formula  space group  method  result  measured
SnSiGe8C2  Cm  DFT-PBEsol  density 5.358 g/cm³; mean distance to the nearest neighbour 2.202 Å; lattice constant a 19.84 Å; lattice constant b 3.789 Å; lattice constant c 6.567 Å; β of the conventional cell 109.3 °  -
ZrTe2O8  P-3m1  PBE+D3(BJ)  density 4.156 g/cm³; mean distance to the nearest neighbour 1.846 Å; lattice constant a 5.805 Å; lattice constant c 6.495 Å; mean distance from Te to its 4 nearest neighbours 1.829 Å  -
tetragonal GeO₈SiSn₂  I-4, #82  DFT-PBE  density 6.159 g/cm³; mean distance to the nearest neighbour 1.798 Å; lattice constant a 4.791 Å; lattice constant c 10.95 Å; mean distance from Ge to its 4 nearest neighbours 1.794 Å; mean distance from Si to its 4 nearest neighbours 1.678 Å  -
tetragonal Cs₂GeI₆Pb  P4/m, #83  DFT-PBE  density 4.605 g/cm³; mean distance to the nearest neighbour 3.249 Å; lattice constant a 8.624 Å; lattice constant c 6.337 Å; mean distance from Pb to its 6 nearest neighbours 3.206 Å; mean distance from Ge to its 6 nearest neighbours 3.055 Å  -
InGa5AsSb5  Cm  DFT-r2SCAN  density 5.517 g/cm³; mean distance to the nearest neighbour 2.609 Å; lattice constant a 18.84 Å; lattice constant b 4.337 Å; lattice constant c 8.687 Å; β of the conventional cell 103.3 °  -
monoclinic Ge₃Ir₄NiPd₃Si₅  Pm, #6  DFT-PBEsol  density 10.78 g/cm³; mean distance to the nearest neighbour 2.410 Å; lattice constant a 6.074 Å; lattice constant b 3.490 Å; lattice constant c 10.94 Å; β of the conventional cell 90.16 °  -
monoclinic C₃GeO₁₆Si₄  C2, #5  DFT-PBE  density 2.823 g/cm³; mean distance to the nearest neighbour 1.482 Å; lattice constant a 14.61 Å; lattice constant b 6.534 Å; lattice constant c 6.581 Å; β of the conventional cell 116.7 °  -
HfSi2N4  Pm  DFT-PBEsol  density 5.721 g/cm³; mean distance to the nearest neighbour 1.788 Å; lattice constant a 7.748 Å; lattice constant b 3.060 Å; lattice constant c 7.807 Å; β of the conventional cell 114.3 °  -
cubic ordered Ba₀.₂₅Sr₀.₇₅O  Pm-3m, #221  DFT-PBE  density 5.138 g/cm³; mean distance to the nearest neighbour 2.657 Å; lattice constant a 5.313 Å; mean distance from Ba to its 6 nearest neighbours 2.657 Å; mean distance from Sr to its 6 nearest neighbours 2.657 Å  -
cubic ordered Al₀.₂₅Ga₀.₇₅As  Pm-3m, #221  DFT-PBE  density 5.739 g/cm³; mean distance to the nearest neighbour 2.686 Å; lattice constant a 5.372 Å; mean distance from Al to its 6 nearest neighbours 2.686 Å; mean distance from Ga to its 6 nearest neighbours 2.686 Å  -
monoclinic CdO₆PbTe₂  Pm, #6  DFT-PBEsol  density 7.065 g/cm³; mean distance to the nearest neighbour 2.040 Å; lattice constant a 4.070 Å; lattice constant b 5.588 Å; lattice constant c 6.932 Å; β of the conventional cell 90.32 °  -
In2SiGeO7  Cm  DFT-PBEsol  density 5.351 g/cm³; mean distance to the nearest neighbour 1.764 Å; lattice constant a 6.600 Å; lattice constant b 8.770 Å; lattice constant c 4.848 Å; β of the conventional cell 102.0 °  -
orthorhombic N₆Ti₂VW₃  Imm2, #44  DFT-r2SCAN  density 11.16 g/cm³; mean distance to the nearest neighbour 2.127 Å; lattice constant a 5.541 Å; lattice constant b 8.523 Å; lattice constant c 4.928 Å; mean distance from V to its 6 nearest neighbours 2.138 Å  -
cubic BaO₁₂Sr₃Zr₄  Im-3m, #229  DFT-PBE  density 5.417 g/cm³; mean distance to the nearest neighbour 2.265 Å; lattice constant a 8.372 Å; mean distance from Ba to its 12 nearest neighbours 2.976 Å; mean distance from Sr to its 12 nearest neighbours 2.954 Å  -
monoclinic Hf₂O₁₆SnTi₄Zr  C2, #5  DFT-PBE  density 6.407 g/cm³; mean distance to the nearest neighbour 1.902 Å; lattice constant a 7.031 Å; lattice constant b 10.62 Å; lattice constant c 7.043 Å; β of the conventional cell 90.00 °  -
Li4S3O  P3m1  DFT-PBEsol  density 2.083 g/cm³; mean distance to the nearest neighbour 2.192 Å; lattice constant a 3.805 Å; lattice constant c 8.899 Å; mean distance from O to its nearest neighbour 1.743 Å; mean distance from S to its nearest neighbour 2.017 Å  -
orthorhombic BrCl₃K₂Pd  Amm2, #38  DFT-PBEsol  density 2.978 g/cm³; mean distance to the nearest neighbour 2.575 Å; lattice constant a 4.141 Å; lattice constant b 10.24 Å; lattice constant c 9.751 Å; mean distance from Cl to its nearest neighbour 2.298 Å  -
rhombohedral ordered PdSe₁.₂₅S₀.₇₅  R3, #146  DFT-r2SCAN  density 6.619 g/cm³; mean distance to the nearest neighbour 2.352 Å; lattice constant a 8.658 Å; lattice constant c 10.63 Å; mean distance from Se to its 4 nearest neighbours 2.522 Å; mean distance from S to its 4 nearest neighbours 2.466 Å  -
cubic ordered GaAs₀.₇₅P₀.₂₅  P-43m, #215  DFT-PBE  density 4.830 g/cm³; mean distance to the nearest neighbour 2.438 Å; lattice constant a 5.686 Å; mean distance from P to its 4 nearest neighbours 2.415 Å; mean distance from As to its 4 nearest neighbours 2.478 Å  -
monoclinic Al₅As₆In  Cm, #8  DFT-PBEsol  density 4.083 g/cm³; mean distance to the nearest neighbour 2.467 Å; lattice constant a 7.035 Å; lattice constant b 12.19 Å; lattice constant c 7.036 Å; β of the conventional cell 109.5 °  -
cubic As₄ScTh₃  Pm-3m, #221  DFT-r2SCAN  density 8.274 g/cm³; mean distance to the nearest neighbour 2.967 Å; lattice constant a 5.933 Å; mean distance from Th to its 6 nearest neighbours 2.967 Å; mean distance from Sc to its 6 nearest neighbours 2.967 Å  -
orthorhombic CGe₃Pb₂SiSn  Amm2, #38  DFT-r2SCAN  density 6.648 g/cm³; mean distance to the nearest neighbour 2.361 Å; lattice constant a 4.042 Å; lattice constant b 8.281 Å; lattice constant c 11.80 Å; mean distance from Si to its nearest neighbour 2.368 Å  -
tetragonal S₈Si₂SnTi  P-42m, #111  PBE+D3(BJ)  density 3.000 g/cm³; mean distance to the nearest neighbour 2.232 Å; mean distance from Sn to its 4 nearest neighbours 2.404 Å; mean distance from Ti to its 4 nearest neighbours 2.258 Å  -
orthorhombic GeNa₂O₃  Cmc2₁, #36  DFT-PBEsol  density 3.314 g/cm³; mean distance to the nearest neighbour 1.931 Å; lattice constant a 10.88 Å; lattice constant b 6.251 Å; lattice constant c 4.911 Å; mean distance from Ge to its 4 nearest neighbours 1.776 Å  density = 3.31 g/cm³ (295 K), a = 10.85, b = 6.21, c = 4.91 Å (diffraction, on the paper's own axes)